Calculated properties

| Compound | Symmetry | Method | Result | measured |
|---|---|---|---|---|
| B1 AgBr | - | RPBE | cell parameter a 5.995 Å | a = 5.77 Å (fcc) |
| monoclinic NaO$_6$Si$_2$V | C2/c | r²SCANh | cell parameter a 9.630 Å; b 8.693 Å; unit cell dimension c 5.291 Å; interaxial angle β 106.74 degrees | a = 9.634, b = 8.741, c = 5.296 Å (on the paper's own axes) |
| monoclinic OsGe$_2$ (osmium germanide) | C2/m | hybrid DFT (HSE06) | cell parameter a 8.998 Å; b 3.073 Å; unit cell dimension c 7.694 Å; interaxial angle β 119.13 degrees | - |
| cubic O$_3$Y$_2$ | Ia$\bar{3}$ | DFT-PBEsol | cell parameter a 10.547 Å | a = 10.6 Å |
| monoclinic CuNb$_3$O$_8$ (copper niobium oxide) | P2$_1$/c | BEEF-vdW | cell parameter a 7.673 Å; b 5.099 Å; unit cell dimension c 15.587 Å; interaxial angle β 106.80 degrees | a = 7.536 Å (powder X-ray diffraction, on the paper's own axes) |
| antifluorite K$_2$Se | Fm$\bar{3}$m | AM05 | cell parameter a 7.687 Å | a = 7.676 Å (antifluorite) |
| CeCoIn5 | P4/mmm | PBE+D3 | cell parameter a 4.579 Å; unit cell dimension c 7.463 Å | a = 4.601, c = 7.54 Å (tetragonal) |
| rock-salt AgF | Fm-3m | r²SCAN-L | cell parameter a 4.948 Å | a = 4.92 Å (rocksalt, 298 K) |
| chalcopyrite MgSiP2 | I-42d | r²SCANh | cell parameter a 5.714 Å; unit cell dimension c 10.176 Å | a = 5.721 Å |
| orthorhombic I | Cmce | HSEsol | cell parameter a 7.501 Å; b 4.505 Å; unit cell dimension c 9.718 Å | a = 4.78, c = 9.77 Å (on the paper's own axes) |
| Ga2Sn2S5 | Pna21 | HSEsol | cell parameter a 12.369 Å; b 6.217 Å; unit cell dimension c 10.811 Å | a = 12.41, b = 6.22, c = 10.88 Å (diffraction, on the paper's own axes) |
| AlB2-type ZrB2 | P6/mmm | revPBE | cell parameter a 3.183 Å; unit cell dimension c 3.555 Å | a = 3.167, c = 3.531 Å (AlB2-type hexagonal (C32), ceramic, X-ray diffraction) |
| LuCo3 | R-3m | r²SCAN+rVV10 | cell parameter a 4.944 Å; unit cell dimension c 23.520 Å | a = 4.955, c = 24.101 Å (PuNi3 type, X-ray diffraction) |
| β-GaLiO$_2$ | - | vdW-DF2 | cell parameter a 5.522 Å; b 6.464 Å; unit cell dimension c 5.158 Å | a = 5.406, b = 6.38, c = 5.013 Å (beta, orthorhombic, Pna2_1 setting, X-ray powder diffraction, on the paper's own axes) |
| hexagonal Zr$_5$Pb$_3$ intermetallic | P6$_3$/mcm | r²SCAN+D3 | cell parameter a 8.582 Å; unit cell dimension c 5.827 Å | a = 8.53 Å (Mn5Si3 type) |
| galaxite (Al$_2$MnO$_4$) | - | r²SCAN+rVV10 | cell parameter a 8.179 Å | a = 8.258 Å (galaxite, spinel, 298 K, X-ray diffraction) |